Calculated properties

alpha-ZrSi (Pnma), under -1.6% of biaxial strain in the (001) plane
functional: PBEsol
D(E) averaged from about 0.4 eV below to about 0.4 eV above EF: 0.302 states/eV per atom

NbAlMo (P3m1), (11-20) facet, 6.8 Å thick film
functional: r²SCAN+SOC
D(E) averaged from about 0.2 eV below to about 0.2 eV above EF: 0.749 states/eV per atom

half-Heusler TiIrSb
functional: PBEsol
V/N: 19 A^3/atom

rh-In2O3
functional: LDA
computed energy gap: 1.0 eV
lab value: optical gap 3.08 eV (rhombohedral (corundum-type), from the matched diffraction card and hexagonal indexing, powder, UV-visible absorption)